Calculated properties

| compound | space group | system | method | mean atomic volume [Å^3/atom] | measured |
|---|---|---|---|---|---|
| monoclinic C24H28N2O4 | No. 15 | at 3 GPa | rVV10 | 8 | C24H28N2O4 (C2/c) at ambient pressure: volume 9.47 Å³/atom (173 K, diffraction) |